DFT results

Calculations on AuCoSi$_{2}$ (space group Pmn2$_{1}$) (-3.6% [100] uniaxial strain, lateral dimensions fixed) with PBE yield a mean NN distance of 2.335 Å, a shortest center-to-vertex distance in the Si coordination polyhedron of 2.294 Å and a longest Si–neighbour distance in the first coordination sphere of 2.666 Å. In the lab, K2SnCl6 (Fm-3m) shows a volume of 27.64 Å³/atom (diffraction). With PET-OMat-S (machine-learned potential), we obtain for cubic potassium hexachlorostannate a volume of 30.0 Å³ per atom. Experimentally, unstrained ZrS2 (1T trigonal (phase I), P-3m1) has a highest zone-centre phonon of 332.7 cm⁻¹ (powder, Raman scattering). Calculations on 1T-ZrS2 (space group P-3m1) (on the lattice of ZrSe2) with LDA (remark: without LO-TO splitting) yield a top zone-centre optical mode of 310 cm^-1. Calculations on YRu3SnSi (space group P-6m2) (+2.4% biaxial strain in the (0001) plane) with PBE yield a lattice strain perpendicular to the (0001) planes of -1.918 %. With Stillinger-Weber (force field), we obtain for CdHgTe$_{2}$ (space group P3m1) (+1.5% isotropic strain within the (0001) plane) a volume of 34.4 Å³ per atom. Calculations on a two-dimensional (2D) nanosheet of MoS$_{7}$TeW$_{3}$ (in-plane strain: -1.2%, biaxial) with PW91 yield an effective mass of electrons of 0.47 m0. Calculations on In8PAs7 (space group I-42m) (-0.75% biaxial strain in the (110) plane) with MACE-MPA-0 (machine-learned potential) yield a volume of 29.0 Å³ per atom. Calculations on WC-type niobium nitride (+1% isotropic strain within the (0001) plane) with PET-MAD-S 1.6 (machine-learned potential) yield a total energy per atom referenced to zero strain of 3.979 meV/atom and an average in-plane stress (tensile positive) of 5.806 GPa. In experiments on RuSi (P213), the band gap is 0.31 eV (activated resistivity). Calculations on FeSi-type ruthenium monosilicide with HSE06@PBE yield a computed direct band gap of 0.474 eV. Calculations on SnC (space group P63/mmc) with LDA yield a volume of 19.6 Å³ per atom. In the lab, SrNbO3 (Pnma) at ambient pressure shows a volume of 13.07 Å³/atom (diffraction). Calculations on cubic perovskite SrNbO3 (space group Pm-3m) (at 5 GPa) with r²SCAN+SOC yield a volume of 12.8 Å³ per atom. Calculations on IPPd$_{8}$ (space group P$\bar{4}$) with PBE (remark: without LO-TO splitting) yield a top zone-centre optical mode of 313 cm^-1.